{"formula": "Nb₄Ru₄CN₃", "sg": "P-1, triclinic", "xc": "r²SCAN", "electronic density of states near the Fermi level (within about 0.4 eV) [states/eV per atom]": 0.574, "relative energy vs. I4mm ordering [meV per atom]": -7.352}
{"formula": "Ir₆CoNi", "sg": "C2/m, monoclinic", "case": "parallel magnetic moments", "xc": "SOGGA", "electronic density of states near the Fermi level (within about 0.4 eV) [states/eV per atom]": 1.169, "spin polarization near the Fermi level [%]": -0.96, "largest atomic spin magnetic moment [Bohr magnetons]": 0.871}
{"formula": "BaSrZrTaO6", "sg": "P4/nmm", "case": "+2.25% shear strain between [001] and [110]", "xc": "PBEsol", "electronic density of states near the Fermi level (within about 0.4 eV) [states/eV per atom]": 0.189, "strain energy [meV per atom]": 1.463, "shearing stress [GPa]": 1.485}
{"formula": "Fe2Pt2Ni7", "sg": "C2/m", "xc": "r²SCAN", "electronic density of states near the Fermi level (within about 0.4 eV) [states/eV per atom]": 0.897, "spin polarization near the Fermi level [%]": -65.00, "largest atomic spin magnetic moment [Bohr magnetons]": 3.027}
{"formula": "Ta₃WAl₁₂", "sg": "Immm, orthorhombic", "case": "+3% (001) biaxial strain", "xc": "mBEEF", "electronic density of states near the Fermi level (within about 0.4 eV) [states/eV per atom]": 0.297}
{"formula": "Ga₂Al₆N₄Sb₃As", "sg": "Cm, monoclinic", "case": "uniaxially strained by +1.5% along [010]", "xc": "PBEsol", "electronic density of states near the Fermi level (within about 0.4 eV) [states/eV per atom]": 0.239, "strain energy [meV per atom]": 1.026, "uniaxial stress (tension positive) [GPa]": 1.208}
{"formula": "silicon ditelluride", "sg": "Pa-3, cubic", "case": "uniaxially strained by +0.8% along [111]", "xc": "PBEsol", "electronic density of states near the Fermi level (within about 0.4 eV) [states/eV per atom]": 0.561}
{"formula": "FeNi₉Zn₂", "sg": "P4/mmm, tetragonal", "xc": "r²SCAN", "electronic density of states near the Fermi level (within about 0.4 eV) [states/eV per atom]": 0.749, "spin polarization near the Fermi level [%]": -51.87, "largest atomic spin magnetic moment [Bohr magnetons]": 3.116}
{"formula": "Sc₂TiN₃", "sg": "Cmcm, orthorhombic", "xc": "r²SCAN", "electronic density of states near the Fermi level (within about 0.4 eV) [states/eV per atom]": 0.224}
{"formula": "ZrTa3Pt2Ge4", "sg": "P-1", "xc": "SG4", "electronic density of states near the Fermi level (within about 0.4 eV) [states/eV per atom]": 0.384}
{"formula": "CrPt₅P", "sg": "P4/mmm, tetragonal", "case": "parallel magnetic moments", "xc": "LDA (VWN)", "electronic density of states near the Fermi level (within about 0.4 eV) [states/eV per atom]": 0.754, "spin polarization near the Fermi level [%]": 71.07, "largest atomic spin magnetic moment [Bohr magnetons]": 2.942}
{"formula": "In3Ga3N3PAs2", "sg": "P1", "case": "at 1.5 GPa", "xc": "r²SCAN", "electronic density of states near the Fermi level (within about 0.4 eV) [states/eV per atom]": 0.138}
{"formula": "K2ZrPoO6", "sg": "P4/mmm", "case": "P4/mmm order with 67% unlike pairs", "xc": "PBEsol", "electronic density of states near the Fermi level (within about 0.4 eV) [states/eV per atom]": 0.381, "relative energy vs. Fm-3m ordering [meV per atom]": 40.39}
{"formula": "Nb₁₀FeCo", "sg": "I4/mmm, tetragonal", "xc": "r²SCAN", "electronic density of states near the Fermi level (within about 0.4 eV) [states/eV per atom]": 1.015, "spin polarization near the Fermi level [%]": 10.87, "largest atomic spin magnetic moment [Bohr magnetons]": 2.074}
{"formula": "Ta₆NbMo₅", "sg": "Immm, orthorhombic", "xc": "HSE06", "electronic density of states near the Fermi level (within about 0.4 eV) [states/eV per atom]": 0.731}
{"formula": "TiAu₄Zn₃", "sg": "I4₁/amd, tetragonal", "xc": "r²SCAN", "electronic density of states near the Fermi level (within about 0.4 eV) [states/eV per atom]": 0.511}
{"formula": "CdGeTeO6", "sg": "P-31m", "case": "-1% biaxial strain in the (0001) plane", "xc": "r2SCAN+D3(BJ)", "electronic density of states near the Fermi level (within about 0.4 eV) [states/eV per atom]": 0.542, "strain energy [meV per atom]": 3.045, "half-trace of the in-plane stress tensor (compression negative) [GPa]": -3.709}
{"formula": "La2SbSe", "sg": "Imma", "xc": "AM05", "electronic density of states near the Fermi level (within about 0.4 eV) [states/eV per atom]": 0.441}
{"formula": "ScCo₂Sn", "sg": "Pm-3m, cubic", "xc": "HSE06", "electronic density of states near the Fermi level (within about 0.4 eV) [states/eV per atom]": 0.394, "spin polarization near the Fermi level [%]": -47.73, "largest atomic spin magnetic moment [Bohr magnetons]": 1.396, "experiment": "ScCo2Sn (Fm-3m): ordered moment 0.55 μB (for Co, magnetization at 5 K)"}
{"formula": "titanium(II) selenide", "sg": "Pnma, orthorhombic", "xc": "LDA", "electronic density of states near the Fermi level (within about 0.4 eV) [states/eV per atom]": 0.645}
{"formula": "Sc₄IrCu₃", "sg": "I4/mmm, tetragonal", "case": "I4/mmm site ordering, fraction of unlike pairs = 42%", "xc": "HISS", "electronic density of states near the Fermi level (within about 0.4 eV) [states/eV per atom]": 0.475}
{"formula": "Ti₂Nb₂WRu₃", "sg": "P4/mmm, tetragonal", "xc": "r²SCAN", "electronic density of states near the Fermi level (within about 0.4 eV) [states/eV per atom]": 0.770, "total energy with respect to the P4mm configuration with 17% unlike-atom pairs [meV per atom]": 74.13}
{"formula": "C₂Cl₄N₃Bi", "sg": "Cmcm, orthorhombic", "xc": "optB88-vdW", "electronic density of states near the Fermi level (within about 0.4 eV) [states/eV per atom]": 0.508}
{"formula": "V2Ti2O7", "sg": "Fd-3m", "case": "on the lattice of Al2Ti2O7", "xc": "PBEsol", "electronic density of states near the Fermi level (within about 0.4 eV) [states/eV per atom]": 0.439, "spin polarization near the Fermi level [%]": 79.09}
{"formula": "TaPt4S7Se3", "sg": "P3m1", "case": "+6.75% shear strain between [1-100] and [0001]", "xc": "r2SCAN+rVV10", "electronic density of states near the Fermi level (within about 0.4 eV) [states/eV per atom]": 0.208}
{"formula": "Nb₃AlN₂", "sg": "P6₃/mmc, hexagonal", "case": "under biaxial strain of -3% in the (0001) plane, other dimensions fixed", "xc": "SCAN+rVV10", "electronic density of states near the Fermi level (within about 0.4 eV) [states/eV per atom]": 0.600}
{"formula": "In₃Bi₃Se₇S", "sg": "R3m, rhombohedral", "case": "+2.25% (11-20) biaxial strain", "xc": "r²SCAN", "electronic density of states near the Fermi level (within about 0.4 eV) [states/eV per atom]": 0.241}
{"formula": "Cu2CoS3", "sg": "Pmmn", "xc": "r²SCAN", "electronic density of states near the Fermi level (within about 0.4 eV) [states/eV per atom]": 0.582}
{"formula": "Ca₃Mn₂CoRu₃P₆", "sg": "F222, orthorhombic", "xc": "PBEsol", "electronic density of states near the Fermi level (within about 0.4 eV) [states/eV per atom]": 0.564}
{"formula": "Pb₃ZrTiRuO₉", "sg": "Amm2, orthorhombic", "case": "under biaxial strain of +2.4% in the (100) plane, other dimensions fixed", "xc": "r2SCAN+rVV10", "electronic density of states near the Fermi level (within about 0.4 eV) [states/eV per atom]": 0.120, "spin polarization near the Fermi level [%]": -91.13, "largest atomic spin magnetic moment [Bohr magnetons]": 1.217, "strain energy [meV per atom]": 13.96, "half-trace of the in-plane stress tensor (compression negative) [GPa]": 6.524}
{"formula": "Sc₆Bi₂SbS₃", "sg": "C2/m, monoclinic", "case": "with the lattice vectors of Sc₆Bi₂SbSe₃", "xc": "HSE03", "electronic density of states near the Fermi level (within about 0.4 eV) [states/eV per atom]": 0.438}
{"formula": "NiIn₅", "sg": "Pmma, orthorhombic", "xc": "vdW-DF3-opt2", "electronic density of states near the Fermi level (within about 0.4 eV) [states/eV per atom]": 0.429}